DFT results

C16H24AgKN4O12 (space group I4/m) by r²SCAN+rVV10 => band-gap shift per unit pressure 97.5 meV/GPa, calculated volumetric deformation potential of the energy gap -1.96 eV, calculated dE_g^dir/d ln V -1.96 eV, inverse volume compressibility 20.1 GPa
SrZrO2S (space group P4mm) by r2SCAN meta-GGA => band-gap shift per unit pressure 52.4 meV/GPa, calculated volumetric deformation potential of the energy gap -4.61 eV, calculated dE_g^dir/d ln V -2.81 eV, inverse volume compressibility 88.1 GPa
AgAlSeS (space group I212121) by r2SCAN meta-GGA => band-gap shift per unit pressure 50.8 meV/GPa, calculated volumetric deformation potential of the energy gap -3.20 eV, calculated dE_g^dir/d ln V -3.40 eV, inverse volume compressibility 62.9 GPa
Zn2Sn3O8 (space group C2/m) by r2SCAN meta-GGA => band-gap shift per unit pressure 32.7 meV/GPa, calculated volumetric deformation potential of the energy gap -4.21 eV, calculated dE_g^dir/d ln V -4.21 eV, inverse volume compressibility 129 GPa
antimony(III) oxyfluoride (space group Pnma) by r²SCAN+rVV10 => band-gap shift per unit pressure -16.6 meV/GPa, calculated volumetric deformation potential of the energy gap 0.48 eV, calculated dE_g^dir/d ln V 0.48 eV, inverse volume compressibility 28.9 GPa
Ca3ZnCoO6 (space group C2/c) by r²SCAN+U => band-gap shift per unit pressure -16.2 meV/GPa, calculated volumetric deformation potential of the energy gap 2.24 eV, calculated dE_g^dir/d ln V 2.16 eV, volume scaling exponent of the magnetic moment 0.95, inverse volume compressibility 138 GPa
Cu3NbTe2Se2 (space group Cmm2) by r²SCAN+rVV10 => band-gap shift per unit pressure -29.2 meV/GPa, calculated volumetric deformation potential of the energy gap 1.17 eV, calculated dE_g^dir/d ln V 1.73 eV, inverse volume compressibility 40.1 GPa
CaYAsS (space group R3m) by r2SCAN meta-GGA => band-gap shift per unit pressure -51.4 meV/GPa, calculated volumetric deformation potential of the energy gap 3.40 eV, calculated dE_g^dir/d ln V 2.63 eV, inverse volume compressibility 66.2 GPa
CaGaNbO5 (space group C2/c) by r2SCAN meta-GGA => band-gap shift per unit pressure 10.5 meV/GPa, calculated volumetric deformation potential of the energy gap -1.07 eV, inverse volume compressibility 101 GPa
FeZr6Cl14 (space group Cmce) by r²SCAN+rVV10 => band-gap shift per unit pressure -32.2 meV/GPa, calculated volumetric deformation potential of the energy gap 0.79 eV, calculated dE_g^dir/d ln V 0.66 eV, inverse volume compressibility 24.6 GPa
K2S2O6 (space group P321) by r2SCAN meta-GGA => band-gap shift per unit pressure 135 meV/GPa, calculated volumetric deformation potential of the energy gap -2.05 eV, calculated dE_g^dir/d ln V -2.05 eV, inverse volume compressibility 15.3 GPa
BaBi2Al2O7 (space group R32) by r2SCAN meta-GGA => band-gap shift per unit pressure -48.4 meV/GPa, calculated volumetric deformation potential of the energy gap 2.73 eV, calculated dE_g^dir/d ln V 1.50 eV, inverse volume compressibility 56.5 GPa
C14H14Cl2N4Zn (space group P21) by r²SCAN+rVV10 => band-gap shift per unit pressure -115 meV/GPa, calculated volumetric deformation potential of the energy gap 1.54 eV, calculated dE_g^dir/d ln V 1.56 eV, inverse volume compressibility 13.5 GPa
Ba(BF4)(PF6) (space group P-62m) by r2SCAN meta-GGA => band-gap shift per unit pressure 94.5 meV/GPa, calculated volumetric deformation potential of the energy gap -3.67 eV, calculated dE_g^dir/d ln V -3.67 eV, inverse volume compressibility 38.8 GPa
perovskite cadmium metastannate by r2SCAN meta-GGA => band-gap shift per unit pressure 43.1 meV/GPa, calculated volumetric deformation potential of the energy gap -8.01 eV, calculated dE_g^dir/d ln V -8.01 eV, inverse volume compressibility 186 GPa [measured: CdSnO3 (phase not stated): bulk modulus = 185 GPa]
Na2HgO2 (space group I4/mmm) by r2SCAN meta-GGA => band-gap shift per unit pressure -52.5 meV/GPa, calculated volumetric deformation potential of the energy gap 2.49 eV, calculated dE_g^dir/d ln V 2.26 eV, inverse volume compressibility 47.4 GPa
Ca2Fe2N3 (space group C2/m) by r2SCAN meta-GGA => band-gap shift per unit pressure -11.9 meV/GPa, calculated volumetric deformation potential of the energy gap 1.35 eV, calculated dE_g^dir/d ln V 0.36 eV, volume scaling exponent of the magnetic moment 0.63, inverse volume compressibility 113 GPa
Sr2YCu2CoO7 (space group Ima2) by r²SCAN+U => band-gap shift per unit pressure 0.6 meV/GPa, calculated volumetric deformation potential of the energy gap -0.08 eV, calculated dE_g^dir/d ln V -1.98 eV, volume scaling exponent of the magnetic moment 0.10, inverse volume compressibility 126 GPa
C12H9ClN2O4 (space group P-1) by r²SCAN+rVV10 => band-gap shift per unit pressure -160 meV/GPa, calculated volumetric deformation potential of the energy gap 2.22 eV, calculated dE_g^dir/d ln V 2.19 eV, inverse volume compressibility 13.9 GPa
C10H7N3O5Zn (space group Cc) by r²SCAN+rVV10 => band-gap shift per unit pressure -87.6 meV/GPa, calculated volumetric deformation potential of the energy gap 1.73 eV, calculated dE_g^dir/d ln V 1.27 eV, inverse volume compressibility 19.7 GPa
copper diphosphide (space group P21/c) by r2SCAN meta-GGA => band-gap shift per unit pressure 2.4 meV/GPa, calculated volumetric deformation potential of the energy gap -0.23 eV, calculated dE_g^dir/d ln V 0.09 eV, inverse volume compressibility 98.6 GPa
thallium pentaphosphide (space group Pmc21) by r2SCAN meta-GGA => band-gap shift per unit pressure -112 meV/GPa, calculated volumetric deformation potential of the energy gap 2.18 eV, calculated dE_g^dir/d ln V -0.17 eV, inverse volume compressibility 19.4 GPa
Ba4TeS3 (space group Cmmm) by r²SCAN+rVV10 => band-gap shift per unit pressure -52.2 meV/GPa, calculated volumetric deformation potential of the energy gap 2.19 eV, calculated dE_g^dir/d ln V 2.19 eV, inverse volume compressibility 41.9 GPa
Ag3CuIn4Te8 (space group P-4) by r²SCAN+rVV10 => band-gap shift per unit pressure 60.1 meV/GPa, calculated volumetric deformation potential of the energy gap -2.80 eV, inverse volume compressibility 46.5 GPa
CaLaCoO4 (space group I4mm) by r²SCAN+U => band-gap shift per unit pressure -1.7 meV/GPa, calculated volumetric deformation potential of the energy gap 0.29 eV, calculated dE_g^dir/d ln V -2.77 eV, inverse volume compressibility 171 GPa
wurtzstannite CZTS by r2SCAN meta-GGA => band-gap shift per unit pressure 37.9 meV/GPa, calculated volumetric deformation potential of the energy gap -2.89 eV, calculated dE_g^dir/d ln V -2.89 eV, inverse volume compressibility 76.2 GPa [measured: Cu2ZnSnS4 (ordered kesterite, I-4): bulk modulus = 74 GPa (300 K, high-pressure powder XRD)]
CoC2O4·4H2O (space group P-1) by r²SCAN+U+rVV10 => band-gap shift per unit pressure -56.9 meV/GPa, calculated volumetric deformation potential of the energy gap 1.04 eV, calculated dE_g^dir/d ln V 1.00 eV, volume scaling exponent of the magnetic moment 0.00, inverse volume compressibility 18.3 GPa
SrAg2GeO4 (space group I222) by r2SCAN meta-GGA => band-gap shift per unit pressure -15.9 meV/GPa, calculated volumetric deformation potential of the energy gap 1.35 eV, calculated dE_g^dir/d ln V 0.94 eV, inverse volume compressibility 84.6 GPa
Mg7Mn5O12 (space group P3m1) by r²SCAN+U => band-gap shift per unit pressure 24.4 meV/GPa, calculated volumetric deformation potential of the energy gap -3.98 eV, calculated dE_g^dir/d ln V -3.98 eV, volume scaling exponent of the magnetic moment 0.10, inverse volume compressibility 163 GPa
MgTe2O5 (space group Pbcn) by r2SCAN meta-GGA => band-gap shift per unit pressure -18.6 meV/GPa, calculated volumetric deformation potential of the energy gap 1.21 eV, calculated dE_g^dir/d ln V 1.21 eV, inverse volume compressibility 65.2 GPa
MgSeF6 (space group P21/c) by r2SCAN meta-GGA => band-gap shift per unit pressure 53.1 meV/GPa, calculated volumetric deformation potential of the energy gap -1.35 eV, calculated dE_g^dir/d ln V -0.89 eV, inverse volume compressibility 25.5 GPa
SrFe(PO4)2 (space group P-1) by r²SCAN+U => band-gap shift per unit pressure -65.6 meV/GPa, calculated volumetric deformation potential of the energy gap 2.99 eV, volume scaling exponent of the magnetic moment 0.47, inverse volume compressibility 45.6 GPa